At the revPBE+D3(BJ) level, Cu2NBr (C2, #5) shows a Fermi velocity averaged over the Fermi surface of 2.117 10⁵ m/s.

According to DFT (PBE), Sc2AlIn3N6 (P1, #1) (at 7.5 GPa) has a calculated minimum direct band gap of 1.852 eV.

At the DFT (r2SCAN) level, Ti3PtSi4 (Pm, #6) shows a V/N of 14.8 Å3/atom.

According to DFT (PBEsol), VO2 (Pnma, #62) has a max. atomic spin moment ms of 1.023 Bohr magnetons.

At the PBE+D3(BJ) level, 1T-HfSe2 (P-3m1, #164) (+0.75% biaxial strain in the (0001) plane) shows a lowest zone-center optical phonon frequency (negative if imaginary) of 100.2 cm^-1.

Experiment gives MoO3 (alpha, orthorhombic layered, Pnma) a highest zone-centre phonon of 992 cm⁻¹ (300 K, micro-Raman). According to PBE+D3(BJ), MoO3 (Ama2, #40) (remark: without LO-TO splitting) has a highest-frequency Γ mode without LO–TO splitting of 966 cm^-1.

At the GFN1-xTB (tight binding) level, Ga3Al3As5Sb (P3m1, #156) shows a V/N of 23.5 Å3/atom.

At the DFT (PBEsol) level, TiNbWN3 (P3m1, #156) shows a volumetric mass density of 10.23 g cm⁻³, a mean nearest-neighbour (NN) spacing of 2.123 Å, a lattice parameter a of 2.990 Å, a cell parameter along the c axis of 7.689 Å and an average W-site bond length (6 nearest neighbors) of 2.164 Å.

According to DFT (LDA), Sn2Ge5Si (P3m1, #156) has a V/N of 24.6 Å3/atom.

According to DFT (PBE), CdZnTe2 (R-3m, #166) has a V/N of 26.3 Å3/atom.

According to vdW-DF, Li2H2NCl (Pm, #6) has a calculated minimum direct band gap of 3.101 eV.

At the hybrid DFT (HSE06) level, Al8P3As5 (P2) (on the lattice of Ga8P3As5) shows a calculated energy band gap of 2.07 eV.

In the lab, Al0.5In0.5P (alloy, F-43m) shows a smallest direct gap of 2.61 eV (film, 6e+17 carriers per cm³, p-type cladding layer in laser structure, photoreflectance). According to DFT (LDA), InAlP2 (R3m, #160) (+1.2% uniaxial strain along [11-20]) has a calculated minimum direct band gap of 1.368 eV.

According to DFT (PBE), AgInO2 (R3m, #160) has a formation enthalpy of -0.94 eV/atom.

According to DFT (r2SCAN), a sheet of AgBiPCl has a lattice parameter a of 3.879 Å, a mean nearest-neighbour (NN) spacing of 2.629 Å, a separation of the outermost nuclei along the surface normal of 4.474 Å, a shortest Bi nearest-neighbour distance of 2.709 Å and a d_max from Bi to its first coordination shell of 2.709 Å.

According to DFT (r2SCAN), LaSc2S4Br (P4/mmm, #123) (+4.5% shear strain between [001] and [100]) (remark: doubtful) has a mean high-frequency relative permittivity of 5.314 and a directionally averaged long-wavelength refractive index of 2.305.

At the PET-OMat-S (machine-learned potential) level, Hf2TiC3 (P2/m, #10) (-3.6% biaxial strain in the (001) plane) shows a V/N of 11.2 Å3/atom.

As measured, unstrained Ni3Fe (Pm-3m) has an ordered moment of 2.75 μB (for Fe, neutron diffraction). According to DFT (PBE), awaruite (Ni3Fe) (+1% uniaxial strain along [001], other dimensions held) has a near-Fermi-level density of states (DOS, window half-width ≈ 0.2 eV) of 0.725 states/eV per atom, an electron spin polarization in an energy window around EF of -57.67 % and a max. atomic spin moment ms of 2.828 Bohr magnetons.

According to hybrid DFT (HSE06), a sheet of GaN has a calculated energy band gap of 3.41 eV.

According to DFT (PBE), Pt2NiPdGe2Si2 (Pm, #6) (+6.75% shear strain between [100] and [001]) has a near-Fermi-level density of states (DOS, window half-width ≈ 0.2 eV) of 0.297 states/eV per atom.

At the Stillinger-Weber (force field) level, Hg2SeTe (P3m1, #156) shows a polycrystalline shear modulus in the Voigt-Reuss-Hill approximation of 16.06 GPa, a VRH-averaged elastic modulus E of 43.20 GPa, a C11 of 68.80 GPa, a C12 of 36.85 GPa, a C13 of 33.37 GPa and a C33 of 72.77 GPa.

According to DFT (PBE), Mo4CoNi (R-3m, #166) (at 6 GPa) has a net spin moment of 0.00 μ_B/atom.

According to DFT (LDA), Cu4SnSb10 (R3m, #160) (remark: without LO-TO splitting) has a highest-frequency Γ mode without LO–TO splitting of 227 cm^-1.

According to SevenNet-l3i5 (machine-learned potential), AuAg3Sn4 (P2/m, #10) has a lowest zone-center optical phonon frequency (negative if imaginary) of 22.30 cm^-1.

According to DFT (r2SCAN), YSc2N3 (P-3m1, #164) has a harmonic average of the effective mass of holes over crystal directions of 0.361 m_0, a polycrystalline shear modulus in the Voigt-Reuss-Hill approximation of 147.4 GPa, a VRH-averaged elastic modulus E of 353.1 GPa, a C11 of 390.3 GPa and a C12 of 100.3 GPa.

At the r2SCAN+rVV10 level, CdSn2ZnO4 (Imm2, #44) (at 1.5 GPa) (remark: doubtful) shows a me* of 0.82 m_0.

At the PET-OMat-S (machine-learned potential) level, LuNbO4 (P-4m2, #115) shows a V/N of 11.4 Å3/atom.

According to DFT (PBE), WN2 (P63/mmc) (+2.4% uniaxial strain along [0001], other dimensions held) (remark: without LO-TO splitting) has a highest-frequency Γ mode without LO–TO splitting of 984 cm^-1.

According to MACE-MPA-0 (machine-learned potential), MnRu4 (R-3m, #166) has a formation enthalpy of 0.12 eV/atom.

At the PET-OMat-S (machine-learned potential) level, Pb3Se2Te (I4/mmm, #139) shows a lowest zone-center optical phonon frequency (negative if imaginary) of -31.42 cm^-1.

According to AM05, In5P3As2 (R3m) (remark: doubtful: it includes the strain energy of another functional's geometry) has a formation enthalpy of -0.20 eV/atom.

According to MACE-MPA-0 (machine-learned potential), NbMoN2 (P-3m1, #164) has a compression modulus of 384 GPa.